First-principles data

WTiTa (Imma, No. 74), cell parameters taken from ZrTiW by r2SCAN meta-GGA -> electron-phonon coupling constant λ 0.489, electrons' mean free path at 300 K 2.827 nm
tungstenite (tungsten disulfide) (P63/mmc, No. 194), (0001)-plane biaxial strain: +1% by GFN1-xTB (tight binding) (remark: doubtful: it relaxed to a cell whose proportions differ from the given one's by over 8%) -> volume 17.4 Å³ per atom [lab value: unstrained WS2 (P63/mmc): volume 17.68 Å³/atom (diffraction)]
Ir2LaB2N (I4/mmm, No. 139), under uniaxial strain of -0.8% in the [001] direction by SevenNet-0 (machine-learned potential) -> energy relative to the unstrained cell 0.514 meV/atom, uniaxial stress, positive in tension -1.566 GPa
Sr2BN2Cl (R-3m, No. 166) by revTPSS -> volume 20.9 Å³ per atom [lab value: Sr2BN2Cl (Pnma): volume 19.87 Å³/atom (diffraction)]